Calculated properties

Task: estimate the TM result for Cd2SSeTe2Zn2 (C2) (m/n superlattice, m = 1, n = 1) (remark: doubtful: it includes the strain energy of another functional's geometry).
Answer: ΔHf -0.45 eV per atom

Task: estimate the HSE12 result for LiPSr (P-6m2).
Answer: mean atomic volume 22.3 Å³/atom

Q: What does optB86b-vdW give for Mo3Nb (P4/mmm)?
A: The calculated energy band gap is 0.00 eV.

Task: estimate the hybrid DFT (HSE06) result for a freestanding sheet of GeSb2Se4 (bilayer, parallel stacking, Se above subsurface Se) (remark: doubtful: the k-mesh, or the interpolation on it, may be too coarse).
Answer: workfunction 5.86 eV

Q: What does DFT (r2SCAN) give for BiNiSbSn (Pm) (m/n superlattice, m = 1, n = 1)?
A: The DOS near EF (about ±0.4 eV) is 0.577 states/eV per atom.

Task: estimate the PET-OMat-S (machine-learned potential) result for Hf2RhRu (P4/mmm) (m/n superlattice, m = 4, n = 4).
Answer: ΔHf -0.81 eV per atom

Task: estimate the DFT-PBEsol result for GeO4Ti (P21) (m/n superlattice, m = 4, n = 4) (remark: doubtful).
Answer: reciprocal of the direction-averaged inverse hole effective mass 3.379 m0

Task: estimate the AM05 result for SrGeO3 (Pm-3m).
Answer: calculated energy band gap 0.24 eV
Experimentally, it has a band gap of 2.7 eV (cubic perovskite).

Q: What does DFT-PBEsol give for Ag4BaCa (Pmmm) (m/n superlattice, m = 1, n = 1)?
A: The mean atomic volume is 25.4 Å³/atom.

Q: What does DFT (r2SCAN) give for NbNiPd (Pmmn) (m/n superlattice, m = 2, n = 2)?
A: The ΔHf is -0.30 eV per atom.

Q: What does MACE-MPA-0 (machine-learned potential) give for Ge2O8TiZr (P2/c) (m/n superlattice, m = 2, n = 2)?
A: The ΔHf is -2.49 eV per atom.

Q: What does DFT-PBEsol give for BiCd2Cs2Sb (P4mm)?
A: The ΔHf is -0.38 eV per atom.

Q: What does DFT (LDA) give for Ca4CdPt4Zn (Pmmm) (m/n superlattice, m = 1, n = 1) (remark: doubtful: it includes the strain energy of another functional's geometry)?
A: The ΔHf is -0.84 eV per atom.

Q: What does BEEF-vdW give for Fe3Hf2MnZr2 (P4/mmm) (m/n superlattice, m = 4, n = 4) (remark: doubtful: it includes the strain energy of another functional's geometry)?
A: The ΔHf is -0.23 eV per atom.

Task: estimate the DFT (r2SCAN) result for SiGeS4 (Pc) (2 + 2 superlattice) (remark: doubtful).
Answer: reciprocal of the direction-averaged inverse hole effective mass 1.275 m0

Q: What does hybrid DFT (HSE06) give for Co4Nb3Ta (I4mm)?
A: The mean atomic volume is 14.0 Å³/atom.

Q: What does r2SCAN+D3(BJ) give for NbSSe (P3m1) (m/n superlattice, m = 3, n = 3)?
A: The DOS near EF (about ±0.4 eV) is 0.527 states/eV per atom.

Q: What does DFT (r2SCAN) give for Rh4CuAl3 (Pmmm)?
A: The calculated energy band gap is 0.00 eV.

Q: What does DFT (r2SCAN) give for rock-salt HgS (Fm-3m)?
A: The DOS near EF (about ±0.4 eV) is 0.395 states/eV per atom.

Q: What does DFT-PBEsol give for FeRuTa4V2 (P4/mmm) (m/n superlattice, m = 1, n = 1)?
A: The DOS near EF (about ±0.4 eV) is 0.704 states/eV per atom, the spin polarization ratio near the Fermi energy is 4.53 %, the max. atomic spin moment ms is 0.561 Bohr magnetons, the MAE density (easy axis if positive) is -0.574 MJ/m³ and the orbital part of the moment on the most strongly magnetic element is 0.023 Bohr magnetons.

Task: estimate the SCAN result for CoFeMn (Cmme) (m/n superlattice, m = 2, n = 2).
Answer: DOS near EF (about ±0.4 eV) 0.669 states/eV per atom, spin polarization ratio near the Fermi energy -4.79 % and max. atomic spin moment ms 2.886 Bohr magnetons

Q: What does EAM (force field) give for Ag2AuPt (R-3m) (m/n superlattice, m = 1, n = 1)?
A: The modulus of rigidity (Hill average) is 41.78 GPa, the Young's modulus E in the Hill approximation is 115.1 GPa, the C11 is 260.2 GPa, the C12 is 148.8 GPa, the C13 is 107.5 GPa and the C33 is 189.8 GPa.

Task: estimate the DFT (r2SCAN) result for Al3FeLa (Pm-3m).
Answer: ΔHf -0.33 eV per atom

Task: estimate the PBEsol+DMFT result for CdCoRhTa (I-4m2).
Answer: calculated energy band gap 0.00 eV

Task: estimate the PET-MAD-S 1.6 (machine-learned potential) result for zinc-blende SeZn.
Answer: mean atomic volume 22.7 Å³/atom
Measurements on it find a volume of 22.76 Å³/atom (diffraction).

Task: estimate the DFT (r2SCAN) result for Pt4V (I4/m).
Answer: ΔHf -0.39 eV per atom

Q: What does TPSS give for Al2BrClSSe (Pm) (m/n superlattice, m = 1, n = 1)?
A: The onset of the high-absorption region (α ≥ 10/μm) is 4.653 eV, the reflectivity at 589 nm is 13.34 %, the index of refraction at 589 nm is 2.151, the imaginary part of the refractive index at 589 nm is 0.000, the index of refraction at 193 nm is 2.151 and the imaginary part of the refractive index at 193 nm is 1.556.

Q: What does SevenNet-l3i5 (machine-learned potential) give for NiRhSb2Sr (P4/nmm)?
A: The C44 is 23.84 GPa, the Poisson's ratio (Hill) is 0.373, the polycrystalline longitudinal elastic wave velocity vl is 3.948 km s⁻¹, the isotropic aggregate VS is 1.778 km s⁻¹ and the ΘD (elastic) is 213.9 K.

Task: estimate the PBEsol+SOC result for RhTi2 (I4/mmm).
Answer: calculated energy band gap 0.00 eV
As measured, RhTi2 (phase not stated) has a band gap of 0 eV (a metal, no gap).

Q: What does r2SCAN+D3(BJ) give for a sheet of PbZnSeTe (two layers, turned 180°, Se over Te) (remark: doubtful)?
A: The electron affinity χ is 4.24 eV.

Task: estimate the DFT (r2SCAN) result for Zn2Sn2Ge2P2BiAs (P1) (1 + 1 superlattice).
Answer: ΔHf 0.03 eV per atom

Q: What does hybrid DFT (HSE06) give for AlGaNp (P6/mmm) (m/n superlattice, m = 1, n = 1)?
A: The calculated energy band gap is 0.00 eV.